First-principles data

| crystal | space group | case | theory | remark | result | experiment |
|---|---|---|---|---|---|---|
| CMoNZr | No. 156 | - | vdW-DF-cx | - | volume 11 Å³/atom | - |
| CrN2Nb | No. 187 | treated as non-magnetic | DFT (PBEsol) | - | volume 9 Å³/atom | - |
| Co2GeSi | No. 123 | - | DFT-LDA | - | formation energy -0.4 eV/atom | - |
| CoS2 | Pa-3 | at 3 GPa | hybrid DFT (HSE06) | - | largest spin moment on one atom 1.057 μB | CoS2 (Pa-3) at ambient pressure: ordered moment 0.85 μB (for Co, neutron diffraction) |
| ZnS | P63/mmc | - | DFT (PBEsol) | - | energy relative to the Cm structure 293.3 meV/atom | - |
| diantimony triselenide | No. 62 | uniaxially strained by +2% along [010] | HSE06@PBE | - | theoretical band gap 1.2 eV | unstrained Sb2Se3 (orthorhombic, Pnma): band gap 1.2 eV (0 K, approximate) |
| Sn2Sb2O5 | P-3m1 | - | rev-vdW-DF2 | - | volume 16 Å³/atom | - |
| AgGeNaS3 | No. 4 | - | DFT (PBE) | - | volume 24 Å³/atom | - |
| CoZn | P-6m2 | +1.5% biaxial strain in the (0001) plane | DFT (PBEsol) | - | net magnetic moment 0.6 μB/atom | - |
| chromous bromide | No. 12 | - | PBE+D3(BJ) | not the ground state | largest spin moment on one atom 3.675 μB; energy relative to the P42/mnm structure -3.77 meV/atom | - |
| Ca6MgTl | No. 166 | (0001)-plane biaxial strain: -1.5% | DFT (PBEsol) | - | density of states within about 0.2 eV of the Fermi level 0.840 states/eV per atom; energy relative to the unstrained cell 3.042 meV/atom; mean in-plane stress, positive in tension -0.887 GPa | - |
| Ga2NP | No. 156 | (0001)-plane biaxial strain: -1.5% | DFT-LDA | - | density of states within about 0.2 eV of the Fermi level 0.085 states/eV per atom; energy relative to the unstrained cell 5.276 meV/atom; mean in-plane stress, positive in tension -3.760 GPa | - |
| AlAsIn2P2 | No. 164 | - | PET-MAD-S 1.6 (machine-learned potential) | - | bulk modulus 82 GPa | - |
| orthorhombic dicalcium silicide | No. 62 | uniaxially strained by -2% along [010] | SevenNet-0+D3(BJ) (machine-learned potential) | - | volume 26 Å³/atom | - |
| MgS2Sn | No. 99 | - | rev-vdW-DF2 | - | mean electron effective mass 0.35 m_e | - |
| CO8SiSn2 | No. 5 | (100)-plane biaxial strain: +1% | DFT (PBE) | - | mean electron effective mass 0.57 m_e | - |
| GeHfO8SiZr | No. 82 | under +2.25% shear between [110] and [001] | DFT (PBE) | - | mean distance to the nearest neighbour 1.798 Å; shortest distance from Ge to its first shell of neighbours 1.786 Å; longest distance from Ge to its first shell of neighbours 1.788 Å | - |
| AlGa5N6 | No. 8 | - | DFT (PBEsol) | - | hole mass (harmonic mean over directions) 0.470 m_e | - |
| AlInSb2 | No. 156 | - | DFT (r2SCAN) | - | bulk modulus 49 GPa | - |
| lanthanum iron oxide | No. 62 | (010)-plane biaxial strain: +0.75% | DFT (PBEsol) | - | lattice constant a 5.427 Å; lattice constant b 7.576 Å; lattice constant c 5.488 Å; density 7.146 g/cm³; mean distance to the nearest neighbour 2.034 Å; shortest distance from Fe to its first shell of neighbours 1.922 Å | LaFeO3 (perovskite, Pnma): a = 3.92 Å (on the paper's own axes); unstrained LaFeO3 (orthorhombic perovskite, Pbnm, Pnma): density 6.705 g/cm³ (powder, XRD Rietveld refinement) |
| CaMn2Ge2 | I4/mmm | - | DFT (PBE) | - | formation energy -0.3 eV/atom | - |
| Na3Cr4O8 | Pmmn | - | PBE+U | - | net magnetic moment 0.7 μB/atom | - |
| AsBrW | - | two-dimensional crystal, +1% in-plane biaxial strain | HSE06@PBE | - | theoretical smallest direct gap 1.426 eV | - |
| LaYSc2O6 | P-3m1 | - | mBJ | - | mean electron effective mass 1.15 m_e | - |